{"formula": "Co₅Pd₃SiGe₃", "sg": "No. 156", "xc": "MACE-MPA-0 (machine-learned potential)", "formation energy [eV atom⁻¹]": -0.24}
{"formula": "PbWO₄", "sg": "No. 141", "xc": "GGA-PBE", "formation energy [eV atom⁻¹]": -1.92, "experimental value": "PbWO4 (I41/a): formation enthalpy = -1121 kJ/mol (298 K, Kubaschewski's thermochemical tables)"}
{"formula": "ScInN₂", "sg": "No. 156", "xc": "r²SCAN", "formation energy [eV atom⁻¹]": -1.02}
{"formula": "GdPt₂Si₂", "sg": "No. 139", "xc": "MACE-MPA-0 (machine-learned potential)", "formation energy [eV atom⁻¹]": -1.04}
{"formula": "CdGaAlSe₄", "sg": "No. 82", "xc": "SevenNet-0 (machine-learned potential)", "formation energy [eV atom⁻¹]": -0.73}
{"formula": "Ag₃As", "sg": "No. 25", "xc": "r²SCAN", "formation energy [eV atom⁻¹]": 0.13}
{"formula": "WMo₃", "sg": "No. 10", "xc": "PET-OMat-S (machine-learned potential)", "formation energy [eV atom⁻¹]": -0.01}
{"formula": "Gd5Ni9As4P3", "sg": "P-6", "xc": "PBE+U", "formation energy [eV atom⁻¹]": -0.84}
{"formula": "CuGaCl₄", "sg": "No. 10", "xc": "r²SCAN", "remark": "doubtful: it includes the strain energy of another functional's geometry", "formation energy [eV atom⁻¹]": -1.00}
{"formula": "Pb2ZrGeO6", "sg": "Pmm2", "xc": "MACE-MPA-0+D3(BJ) (machine-learned potential)", "formation energy [eV atom⁻¹]": -2.13}
{"formula": "Fe₅Co₂Pt₂Pd", "sg": "No. 123", "xc": "r²SCAN", "remark": "doubtful: it includes the strain energy of another functional's geometry", "formation energy [eV atom⁻¹]": -0.20}
{"formula": "Sn₃S₂Se₄", "sg": "No. 164", "case": "P-3m1 order with 17% unlike pairs", "xc": "TPSS", "remark": "doubtful: it includes the strain energy of another functional's geometry", "formation energy [eV atom⁻¹]": -0.41}
{"formula": "TiAl₃", "sg": "No. 12", "xc": "GGA-PBEsol", "formation energy [eV atom⁻¹]": -0.16, "experimental value": "TiAl3 (I4/mmm): formation enthalpy = -142.26 kJ/mol (298 K)"}
{"formula": "Li2Mn3VO8", "sg": "C2/m", "xc": "vdW-DF", "formation energy [eV atom⁻¹]": -2.29}
{"formula": "KMgBO₃", "sg": "No. 194", "xc": "MACE-MPA-0 (machine-learned potential)", "formation energy [eV atom⁻¹]": -2.50}
{"formula": "Pt₄GeSi₃", "sg": "No. 160", "xc": "GGA-PBE", "formation energy [eV atom⁻¹]": -0.48}
{"formula": "LuHf₂Zr", "sg": "No. 25", "xc": "DFT-LDA", "formation energy [eV atom⁻¹]": 0.02}
{"formula": "Zr₂CN", "sg": "No. 166", "xc": "GGA-PBEsol", "formation energy [eV atom⁻¹]": -1.47}
{"formula": "Sr₂ZrTiO₆", "sg": "No. 25", "xc": "GGA-PBEsol", "formation energy [eV atom⁻¹]": -3.30}
{"formula": "LaNbO₄", "sg": "No. 13", "xc": "WC", "remark": "doubtful: it includes the strain energy of another functional's geometry", "formation energy [eV atom⁻¹]": -3.38}
{"formula": "cubic perovskite PbSnO3", "sg": "Pm-3m", "case": "started as Pmmm", "xc": "r²SCAN", "remark": "doubtful: it includes the strain energy of another functional's geometry", "formation energy [eV atom⁻¹]": -1.54}
{"formula": "RuAsBr", "sg": "No. 187", "xc": "rev-vdW-DF2", "formation energy [eV atom⁻¹]": 0.09}
{"formula": "TiAgCu₂", "sg": "No. 225", "xc": "PET-OMat-S (machine-learned potential)", "formation energy [eV atom⁻¹]": 0.00}
{"formula": "CdSnGe2O7", "sg": "C2", "xc": "MACE-MPA-0+D3(BJ) (machine-learned potential)", "formation energy [eV atom⁻¹]": -1.78}
{"formula": "TbSm₂Ni₁₂Zn₃", "sg": "No. 191", "xc": "GGA-PBE", "formation energy [eV atom⁻¹]": -0.38}
{"formula": "ScGa₂AlN₄", "sg": "No. 35", "xc": "GGA-PBE", "formation energy [eV atom⁻¹]": -0.72}
{"formula": "β-quartz GeO2", "sg": "P6222", "xc": "RPBE", "remark": "doubtful: it includes the strain energy of another functional's geometry", "formation energy [eV atom⁻¹]": -1.44, "experimental value": "GeO2 (phase not stated): formation enthalpy = -551 kJ/mol (298 K)"}
{"formula": "PbGe2Se3", "sg": "P-3m1", "xc": "r²SCAN", "formation energy [eV atom⁻¹]": -0.30}
{"formula": "Nb₃Ga", "sg": "No. 221", "xc": "GGA-PBEsol", "formation energy [eV atom⁻¹]": -0.15}
{"formula": "Nb4CN3", "sg": "Pm", "xc": "GGA-PBE", "formation energy [eV atom⁻¹]": -0.78}
{"formula": "VNiAu", "sg": "No. 44", "xc": "GGA-PBE", "formation energy [eV atom⁻¹]": -0.09}
{"formula": "K₂Bi₂Mn₂O₇", "sg": "No. 164", "xc": "PBE+U", "formation energy [eV atom⁻¹]": -1.71}